Computed values

[HSE06] AgLa5S8 [I-4, no. 82], -0.8% (100) biaxial strain: lattice parameter c = 8.675 Å, crystallographic density D_x = 5.404 g/cm³, mean nearest-neighbour (NN) spacing = 2.858 Å, d_min(La–first shell) = 2.856 Å, maximum distance from La to its first-shell neighbors = 3.211 Å, out-of-plane strain normal to (100) = 0.622 %
[PBEsol] PuO [R-3m, no. 166], uniaxial strain ∥ [1-100]: +0.8%: lattice parameter c = 8.527 Å, crystallographic density D_x = 15.29 g/cm³, mean nearest-neighbour (NN) spacing = 2.416 Å, d_min(O–first shell) = 2.416 Å, maximum distance from O to its first-shell neighbors = 2.421 Å, average lateral strain = -0.237 % [expt.: unstrained PuO (cubic, Fm-3m): density = 13.9 g/cm³ (theoretical density)]
[HSE06] wurtzite InP, -0.8% (10-10) biaxial strain: lattice parameter c = 6.777 Å, crystallographic density D_x = 4.766 g/cm³, mean nearest-neighbour (NN) spacing = 2.543 Å, d_min(P–first shell) = 2.543 Å, maximum distance from P to its first-shell neighbors = 2.549 Å, out-of-plane strain normal to (10-10) = 0.571 % [expt.: InP (P63mc): a = 4.142, c = 6.801 Å (nanostructure, X-ray diffraction); unstrained InP (F-43m): density = 4.79 g/cm³ (300 K)]
[r2SCAN] Ni2ZrSi2 [I4/mmm, no. 139], +2% (100) biaxial strain: lattice parameter c = 9.834 Å, crystallographic density D_x = 6.346 g/cm³, mean nearest-neighbour (NN) spacing = 2.392 Å, d_min(Si–first shell) = 2.264 Å, maximum distance from Si to its first-shell neighbors = 2.358 Å, out-of-plane strain normal to (100) = -1.798 % [expt.: unstrained Ni2ZrSi2 (I4/mmm): a = 3.75, c = 9.68 Å (diffraction)]